InAlPSb (Pmm2), neutral Sb vacancy, 32-atom cell / DFT-PBE / mean outward shift of the defect site's first shell of neighbours -0.251 Å / largest shift of a host atom 0.619 Å
Cd₂HgCl₆, ultrathin sheet / DFT-PBE / computed widest gap near the Fermi level 2.826 eV / computed gap between filled and empty levels 2.826 eV
YCBr (C2/m) / MACE-MPA-0 (machine-learned potential) (remark: doubtful: it includes the strain energy of another functional's geometry) / formation energy -1.2 eV per atom
TaNb3AsP3 (Cm), (010) surface, 6.7 Å film / DFT-PBE / work function 4.7 eV
InGaPAs (#24), neutral Ga on the P site (Ga(P)), 32-atom host supercell, chemical potentials taken from the elemental phases / MS2 (remark: doubtful: it includes the strain energy of another functional's geometry) / formation energy 1.9 eV
Zn₂SSe (#160) / HSE06@PBE / computed band gap 2.4 eV
Sn₅Si₃ (#215) / GFN1-xTB (tight binding) / volume 29 Å³ per atom
Sc2Ge2Se5 (P-3m1) / rVV10 / bulk modulus 42 GPa
PbSnBr₆ (#146), ultrathin sheet, 2L / DFT (LDA) (remark: doubtful) / electron affinity 5.4 eV
InBP2 (P3m1) / MACE-MPA-0 (machine-learned potential) / lowest optical phonon at the zone centre (negative if imaginary) 87.02 cm⁻¹
WSSe (#160), ultrathin sheet, 3L / HSE06@PBE / computed band gap 1.0 eV [experiment: WSSe (R3m): optical gap 1.84 eV (film, 1 layer, photoluminescence band centre)]
Ti2HfCN2 (I4/mmm) / MACE-MPA-0 (machine-learned potential) / volume 11 Å³ per atom
Sn₂CGe (#160), neutral vacancy on the Sn sublattice (V(Sn)) (3-fold site), 28-atom host supercell / DFT-PBE / mean outward shift of the defect site's first shell of neighbours 0.464 Å / largest shift of a host atom 0.571 Å
(110)-oriented MoReS₂Te₂ surface (#44), t_film = 10.2 Å / DFT-r2SCAN / ionization potential 4.7 eV
Ba₂ZrSnO₆ (#123), N replacing O (N(O)) (next to 2 Sn), N doping level: 16.7% / DFT (LDA) / net spin moment of the cell 1 μB / largest spin moment on one atom 0.649 μB
1T-TiSe₂ / r2SCAN+D3(BJ) / density of states within about 0.2 eV of the Fermi level 0.222 states/eV per atom / mean Fermi velocity 3.231 10⁵ m/s